{"compound": "chalcopyrite CuAlSe2", "space_group": "I-42d", "method": "r2SCAN meta-GGA", "density [g/cm³]": 4.77, "energy above competing phases [meV/atom]": -37, "cohesive energy [eV/atom]": 3.89, "expt.": "density 4.7 g/cm³ (chalcopyrite)"}
{"compound": "Sr2SbBr", "space_group": "R-3m, rhombohedral", "method": "r2SCAN+rVV10", "density [g/cm³]": 4.33, "energy above competing phases [meV/atom]": 45, "cohesive energy [eV/atom]": 3.74}
{"compound": "Ca2SbCl", "space_group": "R-3m, rhombohedral", "method": "HSE06 hybrid DFT", "calculated least direct gap [eV]": 1.43}
{"compound": "B20 MnSi", "space_group": "P213", "method": "r2SCAN meta-GGA", "bulk modulus [GPa]": 189, "expt.": "bulk modulus 167 GPa (X-ray diffraction in a diamond anvil cell)"}
{"compound": "SrAg2Sn2", "space_group": "I4/mmm", "method": "r2SCAN meta-GGA", "energy of formation [eV/atom]": -0.38}
{"compound": "BaAg2Ge2", "space_group": "I4/mmm, tetragonal", "method": "r2SCAN meta-GGA", "shear modulus [GPa]": 35, "Young's modulus [GPa]": 89}
{"compound": "LaRh5Si2", "space_group": "I4/mmm, tetragonal", "method": "r2SCAN meta-GGA", "density [g/cm³]": 9.75, "energy above competing phases [meV/atom]": 126, "cohesive energy [eV/atom]": 5.79, "states at Fermi level [per eV per atom]": 0.67}
{"compound": "vacancy-ordered double perovskite cesium hexabromozirconate", "method": "HSE06 hybrid DFT", "calculated least direct gap [eV]": 3.88, "expt.": "Cs2ZrBr6 (Fm-3m): optical gap 3.76 eV (nanostructure, UV-visible absorption onset)"}
{"compound": "YInSe2", "space_group": "R-3m", "system": "share: 50", "method": "r2SCAN0 with 50% exact exchange", "band gap by r2SCAN0 with 50% exact exchange [eV]": 3.01}
{"compound": "chalcopyrite CGSe", "method": "HSE06 hybrid DFT", "calculated band gap [eV]": 1.35, "expt.": "band gap 1.68 eV (chalcopyrite, 300 K)"}
{"compound": "wurtzite-derived Zn2PN3", "method": "r2SCAN meta-GGA", "calculated band gap [eV]": 3.12, "expt.": "band gap 3.8 eV (powder, 295 K, diffuse reflectance)"}
{"compound": "Ag2MgI4", "space_group": "I-42m, tetragonal", "method": "r2SCAN meta-GGA", "net moment [μB/atom]": 0.00}
{"compound": "BeIn2S4", "space_group": "I-42m, tetragonal", "method": "r2SCAN meta-GGA", "net moment [μB/atom]": 0.00}
{"compound": "vacancy-ordered double perovskite rubidium hexachlorotitanate(IV)", "space_group": "Fm-3m, cubic", "method": "r2SCAN+rVV10", "volume [Å³/atom]": 26.5, "expt.": "volume 27.13 Å³/atom (diffraction)"}
{"compound": "Ba2PCl", "space_group": "R-3m, rhombohedral", "method": "r2SCAN+rVV10", "shear modulus [GPa]": 18.5, "Young's modulus [GPa]": 46.4}
{"compound": "inverse Heusler Mn2CoSi", "method": "r2SCAN meta-GGA", "energy of formation [eV/atom]": -0.32}
{"compound": "BaCu2Ge2", "space_group": "I4/mmm", "method": "r2SCAN meta-GGA", "net moment [μB/atom]": 0.00}
{"compound": "Ca2PI", "space_group": "R-3m, rhombohedral", "method": "r2SCAN+rVV10", "energy of formation [eV/atom]": -1.65}
{"compound": "chalcopyrite silver aluminium diselenide", "space_group": "I-42d, tetragonal", "method": "r2SCAN meta-GGA", "energy of formation [eV/atom]": -0.74}
{"compound": "alpha-NaFeO2-type KBiSe2", "method": "r2SCAN meta-GGA", "electronic permittivity by r2SCAN": 8.17}
{"compound": "chalcopyrite AgGaSe2", "space_group": "I-42d", "method": "HSE06 hybrid DFT", "calculated band gap [eV]": 1.40, "expt.": "band gap 1.7 eV (optical absorption edge)"}
{"compound": "D8₈ Mn5Si3", "method": "r2SCAN meta-GGA", "bulk modulus [GPa]": 147}
{"compound": "vacancy-ordered double perovskite rubidium hexachlorozirconate", "method": "HSE06 hybrid DFT", "calculated least direct gap [eV]": 4.84}
{"compound": "TlYTe2", "space_group": "R-3m, rhombohedral", "method": "r2SCAN+rVV10", "net moment [μB/atom]": 0.00}
{"compound": "Rh3Bi2Se2", "space_group": "C2/m, monoclinic", "method": "r2SCAN meta-GGA", "bulk modulus [GPa]": 54}
{"compound": "magnesium thioindate", "space_group": "I-42m, tetragonal", "method": "DD-RSH-CAM with spin-orbit coupling", "calculated excess of the least direct gap over the band gap by DD-RSH-CAM [eV]": 0.00}
{"compound": "Zn2GeS4", "space_group": "I-42m, tetragonal", "method": "r2SCAN meta-GGA", "density [g/cm³]": 3.70, "energy above competing phases [meV/atom]": 7, "cohesive energy [eV/atom]": 3.39}
{"compound": "chalcopyrite silver gallium disulfide", "method": "r2SCAN meta-GGA", "volume [Å³/atom]": 21.5, "expt.": "volume 21.15 Å³/atom (diffraction)"}
{"compound": "TlLaSe2", "space_group": "R-3m, rhombohedral", "method": "r2SCAN meta-GGA", "electronic permittivity by r2SCAN": 7.04}
{"compound": "RhSb", "space_group": "Pnma, orthorhombic", "method": "r2SCAN meta-GGA", "energy of formation [eV/atom]": -0.52}
{"compound": "vacancy-ordered double perovskite Cs2HfBr6", "space_group": "Fm-3m", "method": "r2SCAN+rVV10", "net moment [μB/atom]": 0.00}
{"compound": "Zn2VN3", "space_group": "Cmc21, orthorhombic", "method": "DD-r2SCANH with spin-orbit coupling", "excess of the least direct gap over the band gap by DD-r2SCANH [eV]": 0.17}